{"compound": "Bi2 Ca1 Na4", "space_group": "R3m", "method": "r2SCAN+rVV10", "atomic volume [A^3/atom]": 30.2}
{"compound": "Ag1 As1 S1", "space_group": "Pnma", "method": "r2SCAN+D4", "theoretical electronic band gap [eV]": 0.12}
{"compound": "Bi1 Br1 Ca1 I1 K1", "space_group": "P4/nmm", "method": "a learned potential, which relaxed it where DFT didn't", "MLFF-relaxed volume [A^3/atom]": 34.00, "formation energy (MLIP relaxation, no DFT) [eV/atom]": -1.474, "energy above the hull after geometry optimization with a machine-learning force field alone [meV atom⁻¹]": 92}
{"compound": "Ge5 Pt4 Zn3", "space_group": "P-4m2", "method": "DFT (r2SCAN)", "net magnetization [μB/atom]": 0.00}
{"compound": "Ba2 F1 N1", "space_group": "R-3m", "method": "r2SCAN+rVV10", "shear elastic modulus [GPa]": 26.7, "modulus of elasticity in tension [GPa]": 69.1}
{"compound": "As1 Si1 Ta1", "space_group": "P4/nmm", "experiment": "volume = 16.03 Å³/atom (diffraction)", "method": "DFT (r2SCAN)", "atomic volume [A^3/atom]": 16.1}
{"compound": "Ba1 Cu2 O4", "space_group": "I41/a", "method": "hybrid DFT (HSE06)", "theoretical electronic band gap [eV]": 2.23}
{"compound": "Au1 Bi1 Yb1", "space_group": "P63mc", "method": "r2SCAN+rVV10", "enthalpy of formation [eV/atom]": -0.74}
{"compound": "Hg3 O6 S1", "space_group": "R3m", "experiment": "Hg3 O6 S1 (schuetteite, P3121): formation enthalpy = -932.4 kJ/mol, or -0.9664 eV/atom (298.15 K)", "method": "r2SCAN+rVV10", "enthalpy of formation [eV/atom]": -0.90}
{"compound": "Ba5 Bi1 Ga5", "space_group": "P-6m2", "method": "DFT (r2SCAN)", "D_calc [g cm⁻³]": 5.98, "E_hull (compound itself excluded from the hull) [meV atom⁻¹]": 16, "atomization energy per atom [eV/atom]": 3.10, "density of states at the Fermi level [per eV per atom]": 0.23}
{"compound": "B3 Ba2 Br1 S6", "space_group": "P-1", "method": "a fit to the RPA's screening (on r2SCAN's bands)", "screening parameter μ [Å⁻¹]": 1.21}
{"compound": "α-AuSe", "space_group": "C2/m", "method": "r2SCAN+rVV10", "flat-surface solar absorptance [%]": 60, "−ε1/ε2 at 633 nm": 0.00, "reflectance R at λ = 633 nm [%]": 42, "visible light transmittance of a film 10 nm thick [%]": 42, "difference in reflectivity between polarization directions at a wavelength of 633 nm [points]": 31, "average interband ε2 from 800 to 2500 nm": 7.0}